Simulation summary

cobalt monosilicide (CoSi) (space group Fm-3m); DFT (PBEsol); volume: 12.2 Å^3/atom
magnesium fluoride (MgF2) (space group P6_222); CHGNet 0.3.0 (machine-learned potential); volume: 21.8 Å^3/atom [experimental value: MgF2 (P42/mnm): volume 10.73 Å³/atom (diffraction)]
ordered AlAs0.5Sb0.5 (space group P-4m2); PBE+D4; volume: 25.9 Å^3/atom
ordered Zr0.25Ti0.75O2 (space group C222); optB88-vdW; volume: 12.3 Å^3/atom
In3As2Sb (space group P3m1); DFT (PBEsol); volume: 30.3 Å^3/atom
Au4NCl (space group I-4m2); PET-OMAD-S (machine-learned potential); volume: 17.7 Å^3/atom
Si3P4 (space group P6_3); DFT (PBE); volume: 21.7 Å^3/atom
ordered PbHf0.5Ti0.5O3 (space group P4/mmm); r2SCAN+rVV10; volume: 13.0 Å^3/atom
Cd3S2Te (space group P3m1), -2% biaxial strain in the (0001) plane; Stillinger-Weber (force field); volume: 26.8 Å^3/atom
GeSi6C7 (space group R3m); MACE-MPA-0 (machine-learned potential); volume: 10.8 Å^3/atom
ReO3-type iron(III) fluoride (space group Pm-3m), ε_biax = -0.8% in the (001) plane; DFT-LDA; volume: 13.4 Å^3/atom [experimental value: unstrained FeF3 (R-3c): volume 12.98 Å³/atom (diffraction)]
ordered ZnHf0.5Ti0.5O3 (space group C2/m); DFT (PBE); volume: 12.7 Å^3/atom
Ga2InN3 (space group Immm); DFT (PBE); volume: 10.9 Å^3/atom
Ca3Co2Ge3 (space group Cmcm); DFT (PBE); volume: 20.0 Å^3/atom
ordered Zr0.5Ti0.5VO4 (space group Cm); DFT (PBEsol); volume: 12.2 Å^3/atom
YbPbTe2 (space group R-3m); DFT (PBE); volume: 34.0 Å^3/atom
LiTiV2O6 (space group Cm), -0.8% biaxial strain in the (100) plane; PET-OMat-S (machine-learned potential); volume: 10.9 Å^3/atom
NaWO3 (space group Pm-3m); r2SCAN meta-GGA; volume: 11.7 Å^3/atom [experimental value: volume 11.41 Å³/atom (diffraction)]
ordered Hf0.25Zr0.25Ti0.5O2 (space group I-4m2); DFT (PBE); volume: 12.5 Å^3/atom
CoCu (space group Pmmn); PET-OMat-S (machine-learned potential); volume: 11.3 Å^3/atom
delafossite LaCuO2 (space group R-3m); PET-OMAD-S (machine-learned potential); volume: 18.0 Å^3/atom [experimental value: volume 18.10 Å³/atom (diffraction)]
CdSnO2 (space group P4mm); r2SCAN+rVV10; volume: 16.6 Å^3/atom
Mg3PdNi8 (space group P-4m2); DFT (PBEsol); volume: 12.4 Å^3/atom
normal spinel magnesium orthostannate; rigid-ion Morse (force field); volume: 11.6 Å^3/atom
MgZnO2 (space group Pm), -0.5% biaxial strain in the (001) plane; DFT (PBE); volume: 9.8 Å^3/atom
Ba2TiSnO6 (space group P4/mmm), ε_biax = -0.8% in the (100) plane; DFT (PBEsol); volume: 13.3 Å^3/atom
PTaO4 (space group Cmmm), [010] axis strained uniaxially by +3%; DFT (PBEsol); volume: 9.7 Å^3/atom
TaWO4 (space group I4_1md); DFT (PBEsol); volume: 11.4 Å^3/atom
ordered HgS0.25Se0.25Te0.5 (space group P3m1); DFT (PBE); volume: 32.9 Å^3/atom
HfZrCN (space group R3m), ε_biax = +2% in the (0001) plane; PET-OMAD-S (machine-learned potential); volume: 12.3 Å^3/atom
ordered InP0.25Sb0.75 (space group Amm2); PET-OMat-S (machine-learned potential); volume: 33.9 Å^3/atom
ordered Cd0.5Zn0.5Te (space group P3m1), ε_biax = +3% in the (0001) plane; r2SCAN meta-GGA; volume: 32.9 Å^3/atom